Simulation summary

Experimentally, unstrained SiO2 (C2221) has a volume of 15.08 Å³/atom (diffraction). At the PET-OMat-S (machine-learned potential) level, orthorhombic tridymite (silicon dioxide) (C222₁, orthorhombic) ((001) biaxial strain, ε = -1%) shows a cell volume per atom of 15 A^3/atom.
According to HSE, Al₄Ta (I4/m, tetragonal) has a cell volume per atom of 16 A^3/atom.
According to HSE, Ga₂AuAg₃La₂Mg₂ (C2, monoclinic) has a cell volume per atom of 23 A^3/atom.
At the r²SCAN level, Sn2PbTe3 (P6322) shows a cell volume per atom of 34 A^3/atom.
At the r2SCAN+D3(BJ) level, 1T-ZrSe2 (P-3m1) shows a cell volume per atom of 26 A^3/atom.
According to DFT-LDA, InZn₂Sb₂ (P3̄m1, trigonal) has a cell volume per atom of 23 A^3/atom.
According to GGA-PBEsol, inverse spinel Mg2SnO4 (Imma) has a cell volume per atom of 12 A^3/atom.
According to DFT-LDA, Rh₂Pd (I4/mmm, tetragonal) has a cell volume per atom of 14 A^3/atom.
Experiment gives unstrained NbC (Fm-3m) a volume of 11.16 Å³/atom (diffraction). According to GGA-PBEsol, rock-salt niobium monocarbide ([111] axis strained uniaxially by +0.75%) has a cell volume per atom of 11 A^3/atom.
At the PET-MAD-S 1.6 (machine-learned potential) level, ordered Sc₀.₅Al₀.₅N (P4̄m2, tetragonal) shows a cell volume per atom of 12 A^3/atom.
At the r²SCAN level, HfTi3Zr4N2 (Fmmm) shows a cell volume per atom of 17 A^3/atom.
At the PET-OMat-S (machine-learned potential) level, WCoIrRh (I-4m2) shows a cell volume per atom of 14 A^3/atom.
At the PET-OMAD-S (machine-learned potential) level, B₂AsP (P4̄m2, tetragonal) shows a cell volume per atom of 13 A^3/atom.
At the r²SCAN level, SrRuSi3 (I4mm) shows a cell volume per atom of 18 A^3/atom.
According to HSE, TiBe₅ (P6/mmm, hexagonal) has a cell volume per atom of 9 A^3/atom.
At the N12 level, Co3Ge (I4/mmm) shows a cell volume per atom of 11 A^3/atom.
At the HISS level, HfMoGe (Pnma) (-1% biaxial strain in the (010) plane) shows a cell volume per atom of 17 A^3/atom.
According to GGA-PBEsol, YScIrNi (F-43m) has a cell volume per atom of 17 A^3/atom.
According to r²SCAN, Rb2InBiBr6 (R3) has a cell volume per atom of 40 A^3/atom.
At the HSE level, ZnCuIr₂ (C2/m, monoclinic) shows a cell volume per atom of 14 A^3/atom.
In the lab, unstrained KNbO3 (P4mm) shows a volume of 12.98 Å³/atom (diffraction). At the GGA-PBEsol level, rhombohedral potassium niobium oxide (R3m, rhombohedral) ([11̄00] axis strained uniaxially by +1.5%) shows a cell volume per atom of 13 A^3/atom.
At the HSE level, Cd3ZnTe4 (I-42m) shows a cell volume per atom of 34 A^3/atom.
At the PBEsol+D3 level, NaTlS (P3m1) shows a cell volume per atom of 26 A^3/atom.
According to GGA-PBEsol, AgCs₅Cl₄ (I4/mmm, tetragonal) has a cell volume per atom of 43 A^3/atom.